At the GW (G0W0 from PBE) level, GaBP₂ in P3m1, #156 shows a calculated bandgap of 1.07 eV.
In experiments on unstrained SiO2 (quartz, P3121), the band gap is 9.0 eV (approximate). According to DFT (r2SCAN), α-quartz SiO₂ (+1.5% biaxial strain in the (0001) plane) has a calculated bandgap of 6.37 eV.
In the lab, unstrained BaSe (Fm-3m) shows a band gap of 3.7 eV. At the GW (G0W0 from PBE) level, rock-salt BaSe (+2% biaxial strain in the (001) plane, other dimensions held) shows a calculated bandgap of 3.14 eV.
According to hybrid DFT (HSE06), InScN₂ in P3m1, #156 (on the lattice of InAlN2) has a calculated bandgap of 2.99 eV.
At the DFT-PBEsol level, Cd₂STe in R3̄m, #166 shows a calculated bandgap of 0.00 eV.
At the DFT-PBE level, InAl₂N₃ in P3̄m1, #164 (on the lattice of GaAl2N3) shows a calculated bandgap of 3.44 eV.
Experiment gives WTe2 (Pmn21) a band gap of 0.07 eV (nanostructure, 1 layer, micro-focus laser ARPES at 30-40 K). At the DFT (LDA) level, WTe₂ in R3m, #160 shows a calculated bandgap of 0.86 eV.
According to DFT (r2SCAN), W2RuAl5 in P4/mmm has a calculated bandgap of 0.00 eV.
At the DFT (LDA) level, Si2N2O in Cmc21 (at 8 GPa) shows a calculated bandgap of 5.51 eV.
In experiments on unstrained CdS (sphalerite, F-43m), the band gap is 2.42 eV (298 K). At the DFT (r2SCAN) level, hawleyite (CdS) (+2.25% biaxial strain in the (110) plane, other dimensions held) shows a calculated bandgap of 1.44 eV.
At the DFT-PBEsol level, LaAuGe in P6₃mc, #186 (at 1.5 GPa) shows a calculated bandgap of 0.00 eV.
According to DFT-PBEsol, NiPt₃Al₄ in Im3̄m, #229 has a calculated bandgap of 0.00 eV.
At the GW (G0W0 from PBE) level, cubic Rb₂S shows a calculated bandgap of 3.66 eV.
At the DFT-PBEsol level, In2AlN3 in P-3m1 (+4.5% shear strain between [0001] and [11-20]) shows a calculated bandgap of 1.09 eV.
Measurements on unstrained BAs (zincblende, F-43m) find a band gap of 1.83 eV (single crystal, UV-Vis transmission). According to PBE0@PBE, cubic BAs in F4̄3m, #216 (+1.2% biaxial strain in the (001) plane) has a calculated bandgap of 2.17 eV.
Experiment gives NaBr (Fm-3m) a band gap of 7.5 eV (rock-salt, approximate). According to DFT-PBE, rock-salt NaBr in Fm-3m has a calculated bandgap of 4.08 eV.
According to DFT (LDA), Sc₃RhAu₂ in P3̄m1, #164 has a calculated bandgap of 0.00 eV.
Measurements on unstrained CuAl (C2/m) find a band gap of 0 eV (metallic, no gap). According to WC, CuAl in P2/m, #10 (on the lattice of AgAl) has a calculated bandgap of 0.00 eV.
Experiment gives BN (cubic, F-43m) at ambient pressure a band gap of 6.0 eV (uncertainty 0.5 eV, X-ray emission spectra). At the hybrid DFT (HSE06) level, zinc-blende BN (at 4 GPa) shows a calculated bandgap of 5.97 eV.
At the TPSS level, TaW₂Mo in Pmmm, #47 shows a calculated bandgap of 0.00 eV.
At the DFT-PBE level, HfPtSi in F4̄3m, #216 (+1.5% biaxial strain in the (111) plane) shows a calculated bandgap of 1.12 eV.
At the PBEsol0 level, In₂AlAs₂Sb in I4̄m2, #119 shows a calculated bandgap of 1.15 eV.
At the HSE06@PBE level, BeZn₂S₂Se in P3m1, #156 shows a calculated bandgap of 3.13 eV.
At the PBE0@PBE level, AlBP₂ in P4̄m2, #115 shows a calculated bandgap of 1.94 eV.
When unstrained MgO (NaCl type, Fm-3m) is measured, the band gap is 8.0 eV. At the HSE06@PBE level, wurtzite MgO (on the lattice of ZnO) shows a calculated bandgap of 5.32 eV.
Measurements on unstrained KBr (Fm-3m) find a band gap of 7.6 eV. At the LDA (VWN) level, KBr in Fm-3m (on the lattice of KI) shows a calculated bandgap of 3.63 eV.
When unstrained SiC (3C, F-43m) is measured, the band gap is 2.2 eV (298 K). At the HSE06@PBE level, zinc-blende SiC (+3% biaxial strain in the (110) plane, other dimensions held) shows a calculated bandgap of 2.10 eV.
At the PBE+D3(BJ) level, Mg2ZnO3 in I4/mmm (+0.75% biaxial strain in the (001) plane) shows a calculated bandgap of 2.39 eV.
According to DFT (r2SCAN), ScAg₂Al in Fm3̄m, #225 has a calculated bandgap of 0.00 eV.
According to DFT-PBE, CsCl-type LuHg in Pm3̄m, #221 has a calculated bandgap of 0.00 eV.
In experiments on unstrained GaP (cubic, F-43m), the band gap is 2.26 eV (300 K). At the PBEsol0 level, 3C-GaP (-0.75% biaxial strain in the (001) plane) shows a calculated bandgap of 2.79 eV.
At the DFT-PBEsol level, BaAlSiH in P3m1, #156 (-2.4% uniaxial strain along [0001]) shows a calculated bandgap of 0.55 eV.